According to HSE06, VPd2Au in P4/mmm has an E_f of -0.22 eV atom⁻¹.

At the LDA level, MoW4C4 in #87 (remark: doubtful: it includes the strain energy of another functional's geometry) shows an E_f of 0.05 eV atom⁻¹.

According to PET-OMat-S (machine-learned potential), Cs2Ag2ThS4 in C2/m has an E_f of -1.20 eV atom⁻¹.

According to HSE06, TaSnAsO6 in #149 has an E_f of -1.78 eV atom⁻¹.

According to PET-MAD-S 1.6+D3(BJ) (machine-learned potential), antifluorite Na2S in Fm-3m has an E_f of -1.36 eV atom⁻¹. In experiments on it, the formation enthalpy is -365 kJ/mol (298 K, thermochemical tables).

At the PBEsol+D4 level, GaIn2BAs4 in #25 shows an E_f of 0.01 eV atom⁻¹.

According to rMS-RPBEl, SnAgBaSb in #63 (remark: doubtful: it includes the strain energy of another functional's geometry) has an E_f of -0.59 eV atom⁻¹.

According to r2SCAN+rVV10, CuNiRhHf in #47 has an E_f of -0.56 eV atom⁻¹.

According to LDA, CuZrGeSi in #129 has an E_f of -0.60 eV atom⁻¹.

According to HSE06, Mo2CuAl9 in P312 has an E_f of -0.19 eV atom⁻¹.

According to PBEsol, ZnAu2AgBa in #119 has an E_f of -0.38 eV atom⁻¹.

At the PBEsol level, Sn2PtBa in #166 shows an E_f of -0.76 eV atom⁻¹.

At the LDA level, In2Sc2N in #166 (remark: doubtful: it includes the strain energy of another functional's geometry) shows an E_f of -1.24 eV atom⁻¹.

At the GAM level, AuPdZr2 in #123 shows an E_f of -0.32 eV atom⁻¹.

At the MS0 level, Zn2BaO3 in #71 shows an E_f of -1.91 eV atom⁻¹.

According to HSE06, rhombohedral NbKO3 has an E_f of -2.60 eV atom⁻¹. Experiment gives NbKO3 (orthorhombic perovskite, Amm2) a formation enthalpy of -1336 kJ/mol (powder, 298 K, oxide melt solution calorimetry with thermochemical cycle).